DFT results

Ca3LaSn12 intermetallic (P4/mmm, no. 123), neutral tin-on-calcium antisite defect (site 2 of 2), simulation box of 32 atoms; OFR2; DOS near EF (about ±0.4 eV) 0.468 states/eV per atom
barium vanadium nitride Ba2VN3 (Cmcm, no. 63); DD-RSH-CAM; calculated largest energy gap near the Fermi level 2.380 eV; calculated ε(lowest unoccupied) − ε(highest occupied) 2.380 eV
Ga4NP2As (P3m1, no. 156); r2SCAN+D3(BJ)+SOC (remark: doubtful: it includes the strain energy of another functional's geometry); ΔEf -0.31 eV/atom
Ti3In intermetallic (Pmmn, no. 59), (001) slab, 10.5 Å thick film; r2SCAN+rVV10; DOS near EF (about ±0.2 eV) 1.023 states/eV per atom
vanadium gallium germanide V5GaGe2 (C2/c, no. 15), neutral germanium-on-gallium antisite defect, 32-site supercell, all Δμ = 0 relative to the elemental phases; r2SCAN+SOC (remark: doubtful: it includes the strain energy of another functional's geometry); E_form -0.30 eV
scandium niobium silicide ScNbSi (P4/nmm, no. 129), (100) slab, 9.6 Å thick film; DFT-PBEsol; surface energy σ 2.16 J m⁻²
SnSr2SbP (Cm, no. 8); DFT-HSE06; cell volume per atom 31.2 Å3/atom
germanium monosulfide (P3m1, no. 156), 2D sheet, 2L; EV93 (remark: doubtful); IP 5.98 eV [expt.: GeS (orthorhombic layered, Pnma): ionisation energy = 5.74 eV (XPS)]
Ca2Pt2Cd (Immm), (010) surface, 11.6 Å film; DFT-r2SCAN; average nearest-neighbor distance 2.761 Å; film thickness (nucleus to nucleus) 10.90 Å; minimum distance between any two atoms 2.534 Å
hafnium tungsten carbide HfW3C4 (C2/m, no. 12), (010) slab, 6.2 Å thick film; DFT-r2SCAN; DOS near EF (about ±0.2 eV) 0.458 states/eV per atom
strontium rhodium germanide Sr2Rh5Ge4 (Fmmm, no. 69), tin substituting for germanium, 1 out of 12; PET-OMat-S (machine-learned potential); substitution energy E_sub 0.30 eV
BaCuCrTe3 (P21/m), (010) surface, 4.2 Å film; r2SCAN+rVV10; highest spin moment of any atom 3.426 μB
InAlScYN4 (Cm, no. 8); WC; electron effective mass m* 0.47 m_e
scandium titanium boride Sc2TiB6 (P6/mmm, no. 191), (10-10) slab, 18.5 Å thick film; MACE-MPA-0 (machine-learned potential); surface energy σ 2.70 J m⁻²
TaCr2 (Fd-3m), Sc substituting for Ta, 1 in 8; DFT (LDA) (remark: doubtful: it includes the strain energy of another functional's geometry); substitution energy E_sub 0.34 eV
CuAsO2 (P-1); sX-LDA; calculated Eg^dir 2.774 eV